CaCu2Se2 (P-3m1), using the CaCu2S2 cell parameters | LDA+U | directionally averaged hole effective mass (harmonic mean) 0.270 m_e
Co2Ni3Pd3 (P2/m), +2% [010] uniaxial strain | BEEF-vdW | net magnetization 0.82 Bohr magnetons per atom
InBiO4 (Cmcm), on the lattice of InVO4 | PBEsol | density of states within about 0.4 eV of the Fermi energy 0.168 states/eV per atom
SiGe (I-4) | PBEsol | bulk modulus B_0 82 GPa
LuGaO3 (Pm-3m) | vdW-DF-C09 | elastic stiffness c44 97.08 GPa | Hill-averaged Poisson ratio 0.272 | longitudinal sound velocity v_l (polycrystalline) 6.170 km s⁻¹ | shear sound speed (polycrystalline) 3.455 km s⁻¹ | elastic-constant Debye temperature T_D 516.5 K
Rb4CdAs2 (R-3m), using the K4CdAs2 cell parameters | PBEsol | elastic stiffness c13 13.38 GPa | elastic stiffness c33 43.96 GPa | elastic stiffness c44 4.75 GPa | Hill-averaged Poisson ratio 0.349 | longitudinal sound velocity v_l (polycrystalline) 2.902 km s⁻¹ | shear sound speed (polycrystalline) 1.398 km s⁻¹
C12H8N2Se4 (P-1) | rVV10 | bulk modulus B_0 19 GPa
Al8C2S7O (Cm), +1.5% biaxial strain in the (010) plane | LDA | calculated bandgap energy 1.83 eV
Ta3Pd (Cmmm), at 8 GPa | PBEsol | mean atomic volume 16.2 Å3/atom
zircon-type LuVO4, (001) plane strained biaxially by +3% | AM05 | directionally averaged hole effective mass (harmonic mean) 4.393 m_e
Co3Ni (Pmmn) | LDA | density of states within about 0.2 eV of the Fermi energy 0.777 states/eV per atom | spin polarization ratio near the Fermi energy -55.35 % | max. atomic spin moment m_s 1.569 μ_B
AgHg2GaTe4 (I-42m) | r2SCAN (remark: doubtful: the gap is so narrow that the bands may be inverted) | directionally averaged hole effective mass (harmonic mean) 0.071 m_e
SiP2O6F2 (P-3), (0001) plane strained biaxially by +1.5% | LDA (remark: doubtful) | directionally averaged hole effective mass (harmonic mean) 2.634 m_e
LaCoNb2O7Cl (P4/mmm) | PET-OMat-S (machine-learned potential) | elastic stiffness c44 29.09 GPa | Hill-averaged Poisson ratio 0.342 | longitudinal sound velocity v_l (polycrystalline) 6.443 km s⁻¹ | shear sound speed (polycrystalline) 3.160 km s⁻¹ | elastic-constant Debye temperature T_D 425.5 K
C10H4Cl5NO2S (P-1), -3% [001] uniaxial strain | HSE06+D3(BJ) (remark: doubtful) | directionally averaged hole effective mass (harmonic mean) 4.007 m_e
LaIr2Zn2 (I4/mmm), [100], [001] shear strain component = +1.8% | PBEsol+SOC | calculated bandgap energy 0.00 eV
NiFe (Pm-3m) | HSE06 | net magnetization 2.06 Bohr magnetons per atom [observed: NiFe (alloy, Fm-3m): saturation moment per atom 1.64 μB (magnetic induction)]
wurtzite MgTe (P63mc) | PET-OMat-S (machine-learned potential) | mean atomic volume 34.5 Å3/atom [observed: volume 33.00 Å³/atom (diffraction)]
Hf8Ir4As3P (Cm) | r2SCAN | density of states within about 0.4 eV of the Fermi energy 0.507 states/eV per atom
MnB2 (P6/mmm), +2.4% [0001] uniaxial strain | PBEsol | mean atomic volume 7.5 Å3/atom [observed: unstrained MnB2 (P6/mmm): volume 7.93 Å³/atom (diffraction)]
TiPtO4 (Immm) | SevenNet-l3i5 (machine-learned potential) | ΔE_f -1.72 eV atom⁻¹
La2SeH4 (R-3m) | PBEsol | mean atomic volume 14.7 Å3/atom
VNb2TiN4 (P3m1) | MACE-MPA-0 (machine-learned potential) | ΔE_f -1.12 eV atom⁻¹
wolframite-type MgMoO4 (P2/c) | AM05 | directionally averaged hole effective mass (harmonic mean) 2.912 m_e